Calculations on permanganate of potash (Pnma) with r²SCAN yield a mean atomic volume of 15.7 Å3/atom. Experiment gives it a volume of 16.20 Å³/atom (diffraction). Calculations on Mo$_{2}$W$_{2}$Pd$_{7}$Pt (Pmm2) with EAM (force field) yield a mean atomic volume of 15.9 Å3/atom. Calculations on Ir$_{8}$Co (I4/mmm) with MACE-MPA-0 (machine-learned potential) yield a mean atomic volume of 14.1 Å3/atom. With HSE06, we obtain for Rh6Al6Si2Ge (R-3) a mean atomic volume of 14.8 Å3/atom. Calculations on Ba2Ag2Al2Ga3Sn (C2) with SevenNet-l3i5 (machine-learned potential) yield a mean atomic volume of 24.7 Å3/atom. Calculations on La$_{3}$GaAl$_{4}$O$_{12}$ (Cm) with PBEsol yield a mean atomic volume of 13.1 Å3/atom. Calculations on C54 RuAl$_{2}$ with PET-OMat-S+D3(BJ) (machine-learned potential) yield a mean atomic volume of 13.6 Å3/atom. Calculations on SmMnSi (P4/nmm) with MACE-MPA-0 (machine-learned potential) yield a mean atomic volume of 19.7 Å3/atom. With r²SCAN, we obtain for K$_{2}$Au$_{4}$AsPSe$_{8}$ (P222) a mean atomic volume of 29.0 Å3/atom. With PET-OMat-S (machine-learned potential), we obtain for Mn$_{2}$PtNi$_{6}$ (C2/m) a mean atomic volume of 11.2 Å3/atom. With PBEsol, we obtain for FeCo$_{5}$Pd$_{2}$ (P3m1) a mean atomic volume of 11.7 Å3/atom. Calculations on NbPd$_{3}$ (P6$_{3}$/mmc) with r²SCAN yield a mean atomic volume of 15.3 Å3/atom. Measurements on NbPd3 (I4/mmm) find a volume of 15.01 Å³/atom (diffraction). With Stillinger-Weber (force field), we obtain for CdHgTe$_{2}$ (I-42d) a mean atomic volume of 33.8 Å3/atom. Calculations on Au2InBi (P-6m2) with r²SCAN+SOC yield a mean atomic volume of 24.0 Å3/atom. Calculations on TaPt$_{2}$ (Pnma) with r²SCAN yield a mean atomic volume of 15.9 Å3/atom. Measurements on TaPt2 (Cmcm) find a volume of 15.90 Å³/atom (diffraction). Calculations on Ba$_{2}$InGaO$_{5}$ (Ima2) with PBEsol yield a mean atomic volume of 15.5 Å3/atom. Calculations on TlCdInBr$_{6}$ (P312) with PBEsol yield a mean atomic volume of 33.7 Å3/atom. Calculations on Ti4IrRh (P4/mmm) with r²SCAN yield a mean atomic volume of 15.2 Å3/atom. With r²SCAN, we obtain for CuAuInAlTe$_{4}$ (C2) a mean atomic volume of 30.1 Å3/atom. With PBEsol, we obtain for BaCaPt (P4/nmm) a mean atomic volume of 29.9 Å3/atom. With PET-OMat-S (machine-learned potential), we obtain for La$_{7}$YGe$_{3}$Se$_{5}$ (R3m) a mean atomic volume of 29.0 Å3/atom. With PET-OMAD-S (machine-learned potential), we obtain for In$_{2}$S$_{2}$Se (C2/c) a mean atomic volume of 23.1 Å3/atom. Calculations on GaAlSeS (P3m1) with r²SCAN+D3(BJ) yield a mean atomic volume of 23.2 Å3/atom. With PBEsol, we obtain for HfPtAl (P-62m) a mean atomic volume of 17.1 Å3/atom.